Computed values

Within DFT (PBE), sulvanite-type Cu3TaSe4 in P-43m is found to have a maximum zone-centre phonon frequency ω$_{max}$ of the modelled cell of 270.1 1/cm.
carobbiite (KF) was studied in r2SCAN meta-GGA, where its maximum zone-centre phonon frequency ω$_{max}$ of the modelled cell equals 211.3 1/cm.
Within PBE+D3(BJ), In2SSe in Cm is found to have a maximum zone-centre phonon frequency ω$_{max}$ of the modelled cell of 282.5 1/cm.
NaCl-type GdN was studied in DFT (PBE), where its maximum zone-centre phonon frequency ω$_{max}$ of the modelled cell equals 371.4 1/cm and its highest spin moment of any atom equals 6.806 μ_B. Experimentally, GdN (Fm-3m) has an ordered moment of 7 μB (film, 79.4 nm, for Gd, SQUID saturation magnetisation).
Within DFT (PBE), antiperovskite Sr$_3$NBi is found to have a maximum zone-centre phonon frequency ω$_{max}$ of the modelled cell of 359.8 1/cm.
Within GFN1-xTB (tight binding), monoclinic InGa$_2$Al$_3$P$_6$ in Cm is found to have a maximum zone-centre phonon frequency ω$_{max}$ of the modelled cell of 392.9 1/cm.
Within PET-OMat-S+D3(BJ) (machine-learned potential), cubic CsRbScTlCl$_6$ in F-43m is found to have a maximum zone-centre phonon frequency ω$_{max}$ of the modelled cell of 293.4 1/cm.
Within DFT (PBE), cubic In$_4$AsN$_3$ in P-43m is found to have a maximum zone-centre phonon frequency ω$_{max}$ of the modelled cell of 442.9 1/cm and an excess enthalpy over a mechanical mixture of F-43m InAs and F-43m InN of 174.1 meV atom⁻¹.
Within PET-MAD-S 1.6 (machine-learned potential), tetragonal NaGaTe2 in I-42d is found to have a maximum zone-centre phonon frequency ω$_{max}$ of the modelled cell of 211.1 1/cm.
B2 IrAl in Pm-3m was studied in DFT (PBEsol), where its maximum zone-centre phonon frequency ω$_{max}$ of the modelled cell equals 347.7 1/cm.
orthorhombic MoW$_2$O$_9$ in Cmmm was studied in PET-OMat-S (machine-learned potential), where its maximum zone-centre phonon frequency ω$_{max}$ of the modelled cell equals 933.9 1/cm.
Within r2SCAN meta-GGA, WTeMo2O12 in P4 is found to have a maximum zone-centre phonon frequency ω$_{max}$ of the modelled cell of 1071 1/cm.
HfTi3O8 in Immm was studied in DFT (PBEsol), where its maximum zone-centre phonon frequency ω$_{max}$ of the modelled cell equals 801.5 1/cm.
Within PET-OMAD-S (machine-learned potential), orthorhombic Ag$_2$MgZn$_3$ in Cmcm is found to have a maximum zone-centre phonon frequency ω$_{max}$ of the modelled cell of 375.1 1/cm.
3C-SiC was studied in DFT (PBEsol), where its maximum zone-centre phonon frequency ω$_{max}$ of the modelled cell equals 812.6 1/cm and its enthalpy of mixing ΔH$_{mix}$ with respect to pure Fd-3m carbon and Fd-3m silicon equals -271.8 meV atom⁻¹.
Within DFT (PBE), monoclinic Al$_2$InGaP$_3$As in Cm is found to have a maximum zone-centre phonon frequency ω$_{max}$ of the modelled cell of 426.7 1/cm and an excess enthalpy over a mechanical mixture of Cm In$_3$GaP$_3$As and Cm Al$_3$GaP$_3$As of 11.81 meV atom⁻¹.
Within PET-OMAD-S (machine-learned potential), In2GaAlP4 in Amm2 is found to have a maximum zone-centre phonon frequency ω$_{max}$ of the modelled cell of 409.8 1/cm and an excess enthalpy over a mechanical mixture of Amm2 Ga$_3$AlP$_4$ and Amm2 In$_3$AlP$_4$ of 6.339 meV atom⁻¹.
monoclinic Mg$_2$Zn$_3$CdO$_6$ in Cm was studied in r2SCAN meta-GGA, where its maximum zone-centre phonon frequency ω$_{max}$ of the modelled cell equals 600.4 1/cm and its excess enthalpy over a mechanical mixture of P3m1 MgZn$_2$O$_3$ and P3m1 MgCd$_2$O$_3$ equals 13.31 meV atom⁻¹.
Within DFT (PBE), tetragonal MgO in P4$_2$/mnm is found to have a maximum zone-centre phonon frequency ω$_{max}$ of the modelled cell of 602.3 1/cm.
hexagonal Fe$_3$Pt$_3$Sb$_2$As in P-6 was studied in MACE-MPA-0 (machine-learned potential) (remark: doubtful: it relaxed to a cell whose proportions differ from the given one's by over 8%), where its maximum zone-centre phonon frequency ω$_{max}$ of the modelled cell equals 210.2 1/cm.
Within DFT (PBEsol), rock-salt PbSe is found to have a maximum zone-centre phonon frequency ω$_{max}$ of the modelled cell of 92.21 1/cm.
Within EAM (force field), orthorhombic Mg$_3$Ag in Immm (remark: doubtful: it relaxed to a cell whose proportions differ from the given one's by over 8%) is found to have a maximum zone-centre phonon frequency ω$_{max}$ of the modelled cell of 307.4 1/cm and an enthalpy of mixing ΔH$_{mix}$ with respect to pure P63/mmc magnesium and P63/mmc silver of 116.7 meV atom⁻¹.
In3GaSb4 in P-43m was studied in rev-vdW-DF2, where its maximum zone-centre phonon frequency ω$_{max}$ of the modelled cell equals 168.8 1/cm and its excess enthalpy over a mechanical mixture of F-43m InSb and F-43m GaSb equals 9.86 meV atom⁻¹.
Within SevenNet-l3i5+D3(BJ) (machine-learned potential), zinc-blende AlP in F-43m is found to have a maximum zone-centre phonon frequency ω$_{max}$ of the modelled cell of 408.8 1/cm.
Within DFT-LDA, a free-standing 2D crystal of W$_3$Se$_4$S$_2$ is found to have a maximum zone-centre phonon frequency ω$_{max}$ of the modelled cell of 400.9 1/cm.
CuAu-I AlGaAs$_2$ was studied in MACE-MPA-0 (machine-learned potential), where its maximum zone-centre phonon frequency ω$_{max}$ of the modelled cell equals 331.1 1/cm and its excess enthalpy over a mechanical mixture of F-43m GaAs and F-43m AlAs equals -2.030 meV atom⁻¹.
orthorhombic AlIn$_2$N$_3$ in Cmc2$_1$ was studied in r2SCAN meta-GGA, where its maximum zone-centre phonon frequency ω$_{max}$ of the modelled cell equals 696.4 1/cm and its excess enthalpy over a mechanical mixture of P63mc AlN and P63mc InN equals 11.53 meV atom⁻¹.
Within SevenNet-0 (machine-learned potential), Sr4Hf3ZrO12 in P4/m is found to have a maximum zone-centre phonon frequency ω$_{max}$ of the modelled cell of 790.1 1/cm and an excess enthalpy over a mechanical mixture of I4/mcm SrHfO$_3$ and I4/mcm SrZrO$_3$ of -0.127 meV atom⁻¹.
orthorhombic Ge$_2$N$_2$O in Cmc2$_1$ was studied in DFT-LDA, where its maximum zone-centre phonon frequency ω$_{max}$ of the modelled cell equals 906.3 1/cm.
Within SevenNet-l3i5 (machine-learned potential), orthorhombic TiC$_2$O$_6$ in C222 is found to have a maximum zone-centre phonon frequency ω$_{max}$ of the modelled cell of 1261 1/cm.
Within MACE-MPA-0 (machine-learned potential), tetragonal Ca$_3$Zn$_3$B$_2$N$_6$ in I4mm is found to have a maximum zone-centre phonon frequency ω$_{max}$ of the modelled cell of 1709 1/cm.
cubic In$_4$Sb$_3$As in P-43m was studied in DFT (PBE) (remark: doubtful), where its maximum zone-centre phonon frequency ω$_{max}$ of the modelled cell equals 176.0 1/cm.